Computed values

Within DFT (PBE), a (010) slab of Hf1 N3 Ti1 Zr1 (space group Imm2, orthorhombic) (9.0 Å thick) is found to have a work function of 2.35 eV. Within DFT (LDA), the (101) surface of Ca3Cu2O4Cl2 (space group I4/mmm) (7.6 Å film) is found to have a work function of 5.57 eV. A (111) slab of α-Sn (film thickness: 15.1 Å, termination: H) was studied in DFT (PBEsol), where its work function equals 4.51 eV. A (001) slab of D0a TaNi₃ (9.0 Å thick) was studied in DFT (r2SCAN), where its work function equals 4.42 eV. Within DFT (PBEsol), a (112̄0) slab of C1 Ge2 Si1 (space group R3m, rhombohedral) (7.1 Å thick) is found to have a work function of 4.39 eV. Within optB86b-vdW, a (100) slab of Mo1 Ti1 (space group Cmmm, orthorhombic) (9.5 Å thick) is found to have a work function of 3.89 eV. A (110) slab of Mo (space group Im3̄m, cubic) (11.2 Å thick) was studied in DFT (LDA), where its work function equals 5.09 eV. Measurements on it find a work function of 4.95 eV ((110) face). A (101̄0) slab of C3 Ta2 Zr1 (space group P3̄m1, trigonal) (8.3 Å thick) was studied in DFT (PBEsol), where its work function equals 4.50 eV. Within DFT (LDA), a film with its surfaces parallel to the (100) planes of Cu3 Si1 (~7 Å thick, outermost Cu replaced by Au) is found to have a work function of 5.22 eV. A (111) slab of Ni1 Si2 (space group Fm3̄m, cubic) (12.4 Å thick) was studied in DFT (PBEsol), where its work function equals 4.56 eV. When Ni1 Si2 (Fm-3m) is measured, the work function is 5.03 eV. The (311) surface of Mn (space group Fm-3m) (13.6 Å film) was studied in DFT (LDA) (remark: doubtful), where its work function equals 4.72 eV. In experiments on Mn (I-43m), the work function is 3.95 eV. A (110) slab of fcc Cu (5.0 Å thick) was studied in DFT (PBE), where its work function equals 4.24 eV. In the lab, it shows a work function of 4.48 eV (fcc, single crystal, (110) face, photoemission).